Simulation summary

hexagonal ZrS2 [P6_3mc, No. 186] was studied in LDA (remark: without LO-TO splitting), where its highest zone-center phonon frequency equals 346 cm-1. In the lab, ZrS2 (P-3m1) shows a highest zone-centre phonon of 335 cm⁻¹ (Raman at room temperature). Within r²SCAN, trigonal SnGeSi4 [P3m1, No. 156] is found to have a volume of 22.8 Å³/atom. tetragonal CsN3 [P4/mmm, No. 123] was studied in PET-OMat-S (machine-learned potential), where its volume equals 23.8 Å³/atom. tetragonal Sr3Sc2Au2O5Se2 [I4/mmm, No. 139] was studied in r²SCAN (remark: without LO-TO splitting), where its highest zone-center phonon frequency equals 752 cm-1. trigonal NiAsTe [P3m1, No. 156] was studied in rVV10, where its bulk modulus equals 53 GPa. Within MACE-MPA-0 (machine-learned potential), orthorhombic LaCuGaAl2 [Imm2, No. 44] is found to have a formation energy of -0.50 eV/atom. Within MACE-MPA-0 (machine-learned potential), tetragonal Sr2Y [I4/mmm, No. 139] is found to have a volume of 44.5 Å³/atom. tetragonal Ti2MoSi [P4_2/mmc, No. 131] was studied in BEEF-vdW (remark: doubtful: it includes the strain energy of another functional's geometry), where its formation energy equals -0.42 eV/atom. Within SG4, rhombohedral AlB4P3As2 [R3m, No. 160] is found to have a volume of 13.8 Å³/atom. Within rVV10, cubic H [Pa-3, No. 205] (at 1 GPa) is found to have a calculated smallest direct gap of 9.565 eV. Experiment gives H2 (solid, P63/mmc) at ambient pressure a band gap of 15.0 eV (solid molecular hydrogen). orthorhombic Sc2InAlN4 [Cmmm, No. 65] (-3% biaxial strain in the (100) plane, other dimensions held) was studied in HSE06, where its calculated band gap equals 1.88 eV. Within r2SCAN+rVV10, trigonal Co2Pt [P-3m1, No. 164] is found to have a net magnetic moment of 1.34 μB/atom. cubic InAlO3 [Pm-3m, No. 221] was studied in SevenNet-l3i5 (machine-learned potential) (remark: without LO-TO splitting), where its highest zone-center phonon frequency equals 813 cm-1. 3R-Ta2CS2 [R-3m] was studied in HSE03, where its density of states within about 0.2 eV of the Fermi level equals 0.250 states/eV per atom. Within r²SCAN, orthorhombic TaVGa2 [Amm2, No. 38] is found to have a volume of 15.3 Å³/atom. Within r²SCAN, K2ZnSnTe4 [I-42m] (remark: doubtful) is found to have a mean electronic relative permittivity of 6.947 and a long-wavelength refractive index (mean over directions) of 2.636. Within MACE-MPA-0 (machine-learned potential), orthorhombic Ge3Sn2C3 [Fmm2, No. 42] is found to have a lowest optical phonon at the zone centre (negative if imaginary) of 92.82 cm⁻¹. rhombohedral CsBrCl2 [R-3m, No. 166] was studied in r²SCAN (remark: without LO-TO splitting), where its highest zone-center phonon frequency equals 270 cm-1. Within HSE06, ZrVNbN3 [P3m1] is found to have a density of states within about 0.2 eV of the Fermi level of 0.424 states/eV per atom, a shear modulus (Hill average) of 138.4 GPa, a Young's modulus (Hill average) of 361.4 GPa, an elastic constant C11 of 458.5 GPa, an elastic constant C12 of 215.4 GPa and an elastic constant C13 of 243.4 GPa. Within r²SCAN, orthorhombic Cu3Ge (+3% biaxial strain in the (010) plane, other dimensions held) is found to have a mean distance to the nearest neighbour of 2.612 Å, a shortest distance from Ge to its first shell of neighbours of 2.621 Å and a longest distance from Ge to its first shell of neighbours of 2.730 Å. rhombohedral PtZnF6 [R-3, No. 148] was studied in PET-OMat-S+D3(BJ) (machine-learned potential), where its volume equals 12.6 Å³/atom. As measured, PtZnF6 (R-3) has a volume of 12.37 Å³/atom (diffraction). TiVZn4 [F-43m] was studied in HSE06 (remark: not the ground state), where its volume equals 15.0 Å³/atom. tetragonal K2ScCl5 [P4/mmm, No. 123] was studied in WC, where its formation energy equals -2.21 eV/atom. Within HSE06, triclinic Na2CdSnSeS3 [P1, No. 1] (remark: doubtful: it includes the strain energy of another functional's geometry) is found to have an energy of mixing from Na2CdSnS4 and Na2CdSnSe4 in the I-4 structure of 1.450 meV/atom. cubic ScPdSn [F-43m, No. 216] was studied in GGA-PBEsol, where its elastic Debye temperature equals 267.9 K. Within PET-OMAD-S (machine-learned potential), trigonal RbSrBiBr6 [P312, No. 149] is found to have a formation energy of -1.57 eV/atom. monoclinic InAlS2 [C2/m, No. 12] was studied in TPSS, where its density of states within about 0.2 eV of the Fermi level equals 0.056 states/eV per atom. Within r2SCAN+D3(BJ), monoclinic TaPt2S3Te3 [Cm, No. 8] is found to have a volume of 22.9 Å³/atom. trigonal CsRb2At3 [P-3m1, No. 164] (+0.5% biaxial strain in the (0001) plane) was studied in r²SCAN, where its strain normal to the (0001) plane equals -0.618 %. Within GGA-PBEsol, monoclinic Ba2GeTe5 [Cm, No. 8] is found to have a formation energy of -0.87 eV/atom. AgSeO3 [P21/m] was studied in r²SCAN, where its volume equals 12.5 Å³/atom. Hf2ZrInC [P4/mmm] was studied in LDA, where its formation energy equals -0.57 eV/atom.